orthorhombic Cs2LiO4V (Cmc2_1, no. 36) by r2SCAN meta-GGA → density ρ 4.26 g cm⁻³, formation energy ΔEcp relative to the most competing phases -28 meV per atom, crystal binding energy relative to isolated atoms 4.82 eV per atom
orthorhombic F7MnTlZr (Cmcm, no. 63) by GGA-PBE → cell volume per atom 15.8 Å³ per atom [measured: F7MnTlZr (P21/m): volume 15.17 Å³/atom (293 K, diffraction)]